Simulation summary

DFT (PBEsol) gives FeGa<sub>4</sub> (space group #229) (remark: doubtful) a V/N of 16.4 Å^3/atom. DFT (PBE) gives LaSc<sub>3</sub>N<sub>4</sub> (space group #65) (atomic ordering with P-1 symmetry) a ΔE<sub>f</sub> of -1.55 eV atom⁻¹. DFT (r2SCAN) predicts that Al<sub>6</sub>NP<sub>3</sub>Sb<sub>2</sub> (space group #156) has a ΔE<sub>f</sub> of -0.41 eV atom⁻¹. DFT (r2SCAN) predicts that SiPb (space group P63/mmc) has a ΔE<sub>f</sub> of 0.61 eV atom⁻¹. DFT (PBE) gives HfTiC2 (space group Pmmn) a DOS within ~0.2 eV of E<sub>F</sub> of 0.148 states/eV per atom. rVV10 gives molybdic oxide (space group #63) a ΔE<sub>f</sub> of -2.07 eV atom⁻¹. In the lab, MoO3 (Pnma) shows a formation enthalpy of -770 kJ/mol (298 K). PBE+U gives RbFeNb<sub>2</sub>O<sub>7</sub> (space group #26) a ΔE<sub>f</sub> of -2.58 eV atom⁻¹. MACE-MPA-0 (machine-learned potential) gives Ga4PAsSb2 (space group Ama2) a lowest optical phonon frequency at Γ (imaginary shown as negative) of 49.02 cm⁻¹. PET-OMat-S (machine-learned potential) gives ZnMnTe<sub>2</sub> (space group #47) an incompressibility of 52 GPa. PBEsol+D3 predicts that B1 potassium chloride (remark: without LO-TO splitting) has a highest-frequency Γ mode without LO–TO splitting of 139 cm⁻¹. Experimentally, KCl (Fm-3m) has a highest zone-centre phonon of 145.4 cm⁻¹. PBE+U predicts that Cu3SnO (space group P-4m2) (remark: doubtful) has a DOS within ~0.4 eV of E<sub>F</sub> of 0.434 states/eV per atom. PBE+D3(BJ) predicts that VTaSe<sub>4</sub> (space group #187) (+1.6% biaxial strain parallel to (0001)) has an ε<sub>⊥</sub> (normal to the (0001) plane) of -0.760 %. PET-MAD-S 1.6 (machine-learned potential) gives Cd3Hg3Se2Te4 (space group P3m1) (remark: without LO-TO splitting) a highest-frequency Γ mode without LO–TO splitting of 176 cm⁻¹. DFT (PBEsol) gives alpha-Ga2O3 (space group R-3c) (-2% biaxial strain in the (0001) plane) an ε<sub>⊥</sub> (normal to the (0001) plane) of 1.572 %. PBE+D3(BJ) gives CdI2-type magnesium iodide (space group #164) (+1% biaxial strain parallel to (0001)) an electron band mass of 0.48 m₀. rigid-ion Morse (force field) gives ordered Zr<sub>0.5</sub>Ti<sub>0.5</sub>O<sub>2</sub> (space group #65) (+0.5% biaxial strain parallel to (001)) an elastic strain energy of 0.831 meV atom⁻¹ and an average of the two in-plane principal stresses (tension taken as positive) of 2.276 GPa. DFT (PBEsol) predicts that Hf<sub>2</sub>Ru<sub>2</sub>VN<sub>5</sub> (space group #139) (at the lattice parameters of Hf<sub>2</sub>Ti<sub>2</sub>VN<sub>5</sub>) (remark: doubtful: the cells may be in different spin or electronic states, so their differences needn't come from the stated change) has a DOS within ~0.2 eV of E<sub>F</sub> of 0.597 states/eV per atom. DFT (PBEsol) gives Pb<sub>2</sub>LaNbO<sub>6</sub> (space group #225) an a of 8.573 angstrom, a density of 7.824 g/cc and a ⟨d<sub>NN</sub>⟩ of 2.220 angstrom. DFT-LDA gives tungsten disilicide (space group #225) a DOS within ~0.2 eV of E<sub>F</sub> of 0.779 states/eV per atom. LAK predicts that Al<sub>2</sub>ZrO<sub>5</sub> (space group #63) has a theoretical minimum direct energy gap of 5.546 eV. DFT (PBEsol) gives BaMoP<sub>2</sub>O<sub>8</sub> (space group #12) (+2% strain along the [001] axis, no transverse cell relaxation) a max. atomic spin moment m<sub>s</sub> of 1.669 Bohr magnetons, an elastic strain energy of 1.476 meV atom⁻¹ and a uniaxial tensile stress (negative in compression) of 2.103 GPa. Experiment gives BaMoP2O8 (C2/m) an ordered moment of 1.42 μB (for Mo, with a calculated covalent form factor, at 1.5 K, by neutron diffraction, on a powder). rev-vdW-DF2 gives Ge<sub>2</sub>SbAuTe<sub>5</sub> (space group #156) (+1% biaxial strain parallel to (0001)) a DOS within ~0.2 eV of E<sub>F</sub> of 0.605 states/eV per atom and an elastic strain energy of 1.224 meV atom⁻¹. DFT (PBEsol) gives WTi<sub>2</sub>V<sub>2</sub>C<sub>5</sub> (space group #160) a DOS within ~0.2 eV of E<sub>F</sub> of 0.338 states/eV per atom. r2SCAN+D3(BJ) predicts that SrCa<sub>2</sub>F<sub>6</sub> (space group #139) (+1% biaxial strain parallel to (001)) has a static dielectric constant κ of 7.3. DFT (PBEsol) gives Si2N2O (space group Cmc21) (+1% biaxial strain in the (100) plane) an electron band mass of 0.46 m₀. DFT-LDA gives TiSn2SSe5 (space group P3m1) a V/N of 22.7 Å^3/atom. PET-MAD-S 1.6 (machine-learned potential) predicts that ordered Mg<sub>0.5</sub>Zn<sub>0.5</sub>Se (space group #160) has an isotropic shear modulus μ (Hill approximation) of 22.49 GPa, a Young's modulus (Voigt–Reuss–Hill average) of 59.09 GPa, a single-crystal elastic constant C11 of 88.23 GPa, a single-crystal elastic constant C12 of 36.82 GPa, a single-crystal elastic constant C13 of 31.70 GPa and a single-crystal elastic constant C33 of 98.18 GPa. DFT-LDA gives ordered AlSe<sub>0.75</sub>S<sub>0.25</sub> (space group #156) (+1.5% biaxial strain parallel to (0001)) a hole eff. mass (directional harmonic avg.) of 0.399 m₀. PBE+rVV10L gives VZr (space group #221) a total magnetic moment per atom of 0.00 Bohr magnetons per atom. HSE06@PBE predicts that CdZn3O4 (space group Amm2) has a theoretical minimum direct energy gap of 1.944 eV. Experiment gives CdZn3O4 (alloy, P63mc) a band gap of 2.46 eV (film, near-band-edge luminescence). DFT (PBEsol) predicts that Ga<sub>5</sub>AlN<sub>4</sub>P<sub>2</sub> (space group #156) (remark: doubtful: it includes the strain energy of another functional's geometry) has a ΔE<sub>f</sub> of -0.36 eV atom⁻¹. PET-OMAD-S (machine-learned potential) gives Ag<sub>2</sub>CuSn (space group #25) a lowest optical phonon frequency at Γ (imaginary shown as negative) of 67.84 cm⁻¹.